First-principles data

Q: What does GFN1-xTB (tight binding) give for WMo3S5Se3 (Pm) (+6.75% shear strain between [010] and [001]) (remark: doubtful: it relaxed to a cell whose proportions differ from the given one's by over 8%)?
A: The lowest ω_opt(Γ) (< 0 if imaginary) is 16.50 cm^-1.

Task: estimate the r2SCAN result for MgSn5O6 (P3m1).
Answer: theoretical min. direct gap 1.295 eV

Measurements on La2O3 (P-3m1) find a band gap of 5.4 eV.
Task: estimate the GW (G₀W₀@PBE) result for hexagonal La2O3 (P-3m1).
Answer: theoretical VBM–CBM gap 5.38 eV

Q: What does r2SCAN+D3(BJ) give for Sc3In2N5 (I4/mmm)?
A: The Debye temperature from elastic constants is 690.1 K.

In the lab, PbS (Fm-3m) shows a highest zone-centre phonon of 65.04 cm⁻¹ (300 K, zone-centre TO phonon).
Q: What does PBEsol give for galena (PbS) (remark: without LO-TO splitting)?
A: The highest optical phonon frequency at Γ is 70 cm^-1.

Q: What does PET-OMAD-S (machine-learned potential) give for SiGe2N4 (P2_1/m) (biaxially strained by +0.5% in the (001) plane)?
A: The volume per atom is 11.8 Å3/atom.

Task: estimate the optB88-vdW result for Pb2TiZrO6 (Pmm2).
Answer: formation enthalpy -2.74 eV per atom

Task: estimate the PBEsol result for GaAlP2 (R3m).
Answer: theoretical density 3.244 g/cm³, mean nearest-neighbor separation 2.361 Å, cell parameter a 3.858 Å, unit cell dimension c 18.90 Å and mean distance between the phosphorus site and the 4 closest atoms 2.362 Å

Task: estimate the PBE result for Bi2TiAlO6 (P4/mmm).
Answer: volume per atom 11.8 Å3/atom

Q: What does PBE give for Hf3Zr2C2N3 (R3m) (biaxially strained by -1.6% in the (0001) plane)?
A: The cell parameter a is 3.208 Å, the unit cell dimension c is 40.30 Å, the theoretical density is 10.87 g/cm³, the mean nearest-neighbor separation is 2.266 Å, the minimum first-shell distance around N is 2.234 Å and the longest N bond length in the first coordination shell is 2.356 Å.

Q: What does HSE06@PBE give for a sheet of InS (-0.75% in-plane uniaxial strain perpendicular to the shortest lattice vector)?
A: The ionization energy is 6.93 eV.

Q: What does PBEsol give for HfWB (P3m1) (on the lattice of HfWC)?
A: The Debye temperature from elastic constants is 287.3 K.

Q: What does PBEsol give for Al4Ga3Sb5As2 (R3m)?
A: The volume per atom is 27.4 Å3/atom.

Q: What does PBE give for cubic LaAlO3 (Pm-3m) (biaxially strained by +2% in the (111) plane)?
A: The strain energy is 11.37 meV/atom and the average of the two in-plane principal stresses (tension taken as positive) is 8.107 GPa.

Task: estimate the PBEsol result for HfTiO4 (Pmn21).
Answer: conduction-band effective mass 1.01 m_e

When Si (Fd-3m) is measured, the volume is 20.02 Å³/atom (300 K, diffraction).
Q: What does SevenNet-0 (machine-learned potential) give for open-framework Si (Si24)?
A: The volume per atom is 22.0 Å3/atom.

Q: What does HSE06 give for a sheet of PbO (+2% uniaxial strain along a shortest lattice vector)?
A: The CBM depth below vacuum is 1.73 eV.

Q: What does r2SCAN+rVV10 give for AlAg3 (Pm-3m) (remark: doubtful: it includes the strain energy of another functional's geometry)?
A: The formation enthalpy is -0.02 eV per atom.

Experimentally, FeSe (P63/mmc) has a volume of 17.06 Å³/atom (diffraction).
Task: estimate the PET-OMat-S (machine-learned potential) result for FeSe (P6_3/mmc).
Answer: volume per atom 16.7 Å3/atom

Task: estimate the revPBE result for NbZr2W3N6 (P3m1) (remark: doubtful: it includes the strain energy of another functional's geometry).
Answer: formation enthalpy -0.67 eV per atom

Q: What does PET-OMat-S (machine-learned potential) give for Mo3AlC2 MAX phase (remark: without LO-TO splitting)?
A: The highest optical phonon frequency at Γ is 619 cm^-1.

Task: estimate the PBEsol result for Nb2RuAg (P4/mmm).
Answer: volume per atom 16.3 Å3/atom

In the lab, MoSi2 (P6222) shows a = 4.64 Å and a density of 6.29 g/cm³ (C40, hexagonal, X-ray).
Q: What does PBEsol give for β-MoSi2 (P6222)?
A: The cell parameter a is 4.576 Å, the unit cell dimension c is 6.570 Å, the theoretical density is 6.359 g/cm³, the mean nearest-neighbor separation is 2.553 Å, the minimum first-shell distance around Mo is 2.563 Å and the longest Mo bond length in the first coordination shell is 2.662 Å.

Task: estimate the PET-MAD-S 1.6 (machine-learned potential) result for Pt2CuAl (I-4m2).
Answer: compression modulus 189 GPa

When AuSb2 (Fm-3m) is measured, the volume is 24.57 Å³/atom (diffraction).
Q: What does LDA give for AuSb2 (Fm-3m)?
A: The volume per atom is 25.5 Å3/atom.

Q: What does PBE give for GeZr2O6 (C2)?
A: The lowest ω_opt(Γ) (< 0 if imaginary) is 66.99 cm^-1.

Task: estimate the PBEsol result for rutile SnO2 (applied [100]–[001] shear of +3.6%).
Answer: strain energy 4.397 meV/atom and tangential stress 3.197 GPa

Q: What does LDA give for Pt3PdGe2Si2 (Pm) (+1.6% uniaxial strain along [001], other dimensions held)?
A: The theoretical VBM–CBM gap is 0.00 eV.

Q: What does PW91 give for TiSiO4 (Cmmm)?
A: The volume per atom is 9.3 Å3/atom.

Q: What does PBEsol give for a sheet of NiPtO4?
A: The cell parameter a is 2.961 Å, the lattice constant b is 5.116 Å, the mean nearest-neighbor separation is 1.908 Å, the geometric thickness (center to center of the outermost atoms) is 1.914 Å, the minimum first-shell distance around O is 1.877 Å and the longest O bond length in the first coordination shell is 2.003 Å.

Q: What does HSE03 give for VO2 (I4/m) (at 15 GPa)?
A: The max. atomic spin moment ms is 0.769 μ_B.

Q: What does LDA give for MnSe (I-4m2) (+2% (110) biaxial strain, out-of-plane dimension fixed)?
A: The maximum zone-centre vibrational frequency of the computational cell is 238.9 cm^-1, the max. atomic spin moment ms is 3.815 μ_B, the strain energy is 5.721 meV/atom and the average of the two in-plane principal stresses (tension taken as positive) is 2.139 GPa.